Computed values

Compound; Symmetry; Case; Method; Result; experimental value
Ir3Sn2Sb; P-62m; -; r²SCAN; enthalpy of formation -0.17 eV/atom; -
delafossite CuCoO2; R-3m; temperature: 300, grain: 20; HSE; "HSE06 BTE lattice thermal conductivity κL in the best-conducting direction at room temperature 129.22 W/mK; orientation-averaged phonon thermal conductivity at room temperature excluding phonon-isotope scattering (BTE with the HSE06 hybrid functional) 130.34 W/mK; 4-phonon scattering normalised by total scattering for heat-transporting modes at room temperature (phonon Boltzmann equation, HSE06 hybrid DFT) 11.4 %; phonon mean free path at 50% cumulative lattice thermal conductivity at room temperature (BTE, HSE06) 141.0 nm; a-axis lattice thermal conductivity at room temperature (BTE, HSE06) 129.22 W/mK; lattice thermal conductivity along the b axis at room temperature from the Boltzmann transport equation with HSE06 129.22 W/mK"; -
Be2PH; Cmcm; element: P; an NMR calculation (GIPAW in r²SCAN-L, calibrated on measured shifts); ³¹P isotropic chemical shift δ_iso -531 ppm; -
CaV2O6; C2/m; -; r²SCAN; B0 62 GPa; bulk modulus 49.1 GPa (powder, high-pressure synchrotron X-ray diffraction)